r²SCAN predicts that AlBiTe (Cmc21) has an electronic density of states near the Fermi level (within about 0.2 eV) of 0.204 states/eV per atom.
rev-vdW-DF2+SOC predicts that hexagonal VSe2 (P63mc) has an electronic density of states near the Fermi level (within about 0.4 eV) of 0.531 states/eV per atom, a maximum spin magnetic moment on a single atom of 0.813 Bohr magnetons and a maximum absolute local orbital moment of 0.003 Bohr magnetons.
rVV10 gives orthorhombic TaCoS5 (Cmcm) an electronic density of states near the Fermi level (within about 0.4 eV) of 0.769 states/eV per atom, a Hill shear modulus of 17.60 GPa, a Young's modulus (Voigt–Reuss–Hill average) of 47.18 GPa and a polycrystalline Poisson's ratio ν (Hill average) of 0.340.
HSE predicts that tetragonal VRuCoGa (P4mm) has an electronic density of states near the Fermi level (within about 0.2 eV) of 0.342 states/eV per atom, a spin polarization ratio near the Fermi energy of 83.33 %, a Hill shear modulus of 97.51 GPa, a Young's modulus (Voigt–Reuss–Hill average) of 249.0 GPa, an elastic stiffness constant C11 of 308.8 GPa and an elastic stiffness constant C12 of 141.6 GPa.
MS-B86bl gives orthorhombic Ce2MnCuSi4 (Amm2) (remark: doubtful: it includes the strain energy of another functional's geometry) a formation energy of -0.49 eV per atom.
EAM (force field) predicts that orthorhombic Ni6Cu5Al (Immm) has an average volume per atom of 11.6 Å³ per atom.
SCAN+rVV10 predicts that rhombohedral SrOsF6 (R-3m) has a net spin moment of 0.25 μ_B/atom.
RPA@r2SCAN predicts that Sn2SeTe (P4/mmm) has a formation energy of -0.30 eV per atom.
r2SCAN+D3(BJ) gives orthorhombic HgO (-2.4% equibiaxial strain in (010)) an average volume per atom of 15.8 Å³ per atom. Measurements on unstrained HgO (Pnma) find a volume of 16.07 Å³/atom (diffraction).
vdW-DF-cx predicts that tetragonal CaGeTe2 (P4/mmm) (remark: doubtful: the differences between the cells may be largely numerical noise or rounding) has a bulk modulus B_0 of 46 GPa.
r²SCAN predicts that rhombohedral MnAgCu2 (R-3m) has a lattice constant a of 4.280 angstrom, a c lattice constant of 10.52 angstrom, a volumetric mass density of 8.658 g/cm3, an average distance from each atom to its closest neighbor of 2.619 angstrom, a shortest Mn nearest-neighbour distance of 2.619 angstrom and a longest center-to-vertex distance in the Mn coordination polyhedron of 2.637 angstrom.
PET-MAD-S 1.6 (machine-learned potential) gives monoclinic Y4Ga5Ge (C2/m) a Hill shear modulus of 37.92 GPa, a Young's modulus (Voigt–Reuss–Hill average) of 95.66 GPa, a polycrystalline Poisson's ratio ν (Hill average) of 0.261, a longitudinal wave velocity of the polycrystalline aggregate of 4.422 km/s, a transverse sound velocity v_t of the polycrystalline aggregate of 2.514 km/s and a Debye temperature (elastic) of 299.2 K.
r2SCAN+rVV10 gives monoclinic SnPtS4 (P2/m) an average volume per atom of 20.9 Å³ per atom.
PET-MAD-S 1.6 (machine-learned potential) gives orthorhombic Ca3Cu2O5 (Immm) (+1% equibiaxial strain in (010)) an average volume per atom of 12.3 Å³ per atom.
r²SCAN gives Li8SnPbO8 (Amm2) an electron effective mass m* of 0.60 m_0.
r²SCAN predicts that Na2Bi2O2SSe (Cmm2) (Cmm2 order) has a hole effective mass (harmonic mean over directions) of 0.934 m_0 and an energy relative to the ordered P4mm structure of 1.386 meV atom⁻¹.